DFT results

When beta-HgS is calculated with DFT (PBEsol), the average volume per atom is 26 A^3/atom. When HgS (F-43m) is measured, the volume is 25.05 Å³/atom (diffraction). When nitrogen substituting for sulfur (N_S) in 2H-TaS2 (1/16 substitution) is calculated with MACE-MPA-0 (machine-learned potential) (remark: doubtful: it includes the strain energy of another functional's geometry), the substitution energy E_sub is 0.8 eV. We ran DFT (PBE) on ScZnInO4 (R3m) and found that its harmonic mean of the directional hole effective masses is 2.043 m0. When the (010) surface of BeHgZnTe3 (Cm) (6.4 Å film) is calculated with PW91 (remark: doubtful: it includes the strain energy of another functional's geometry), the γ_surf is 0.2 J/m². When the (010) surface of Si2N2O (Cmc21) (8.3 Å film) is calculated with PBEsol+D3, the γ_surf is 2.5 J/m². We ran DFT (PBEsol) on the (010) surface of Cd3HgTe4 (Cm) (9.2 Å film) and found that its mean NN distance is 2.768 Å, its geometric slab thickness excluding atomic radii is 7.340 Å and its shortest nearest-neighbor distance is 2.749 Å. We ran DFT (PBEsol) on a (111)-oriented L12 PdCu3 surface (film thickness 8.4 Å) (remark: doubtful) and found that its DOS within ~0.2 eV of EF is 0.341 states/eV per atom. We ran MACE-MPA-0 (machine-learned potential) on a neutral germanium vacancy defect (Vac_Ge) in C38-type MnAlGe (supercell size: 24 atoms, reference: pure elements) and found that its formation energy is 2.2 eV. When a neutral selenium vacancy defect (Vac_Se) (next to 2 Sn and 1 Zr) in ZrSnS2Se2 (Pm) (supercell size: 24 atoms, reference: pure elements) is calculated with PBE+D3(BJ), the formation energy is 1.0 eV. We ran SCAN on ordered Sn0.125Ge0.125Si0.75O2 (C2) and found that its electron effective mass m* is 0.80 m0. When a (001)-oriented B-phase VO2 surface (film thickness 12.3 Å) is calculated with r2SCAN+D3(BJ)-ATM, the vacuum work function is 5.1 eV. Experimentally, VO2 (P21/c) has a work function of 4.81 eV. We ran HSE06@PBE on α-GeSe (Pnma) and found that its theoretical bandgap is 1.2 eV. As measured, it has a band gap of 1.0 eV (single crystal, optical absorption). When ZrVC2 (R-3m) is calculated with DFT (PBEsol), the formation energy is -0.6 eV atom⁻¹. We ran RPBE on a (100)-oriented HfNi2Si2 surface (I4/mmm) (film thickness 7.5 Å) and found that its vacuum work function is 4.5 eV. We ran HSE06@PBE on a (100)-oriented BCT-ZnO surface (film thickness 8.3 Å) and found that its ionization potential (IP) is 7.2 eV. Experimentally, ZnO (P63mc) has an ionisation energy of 7.82 eV (photothreshold). When aluminum substituting for silicon (Al_Si) in TaSi3Ge4 (P-43m) (Al doping level: 16.7%) is calculated with r2SCAN meta-GGA (remark: doubtful), the DOS within ~0.4 eV of EF is 0.214 states/eV per atom.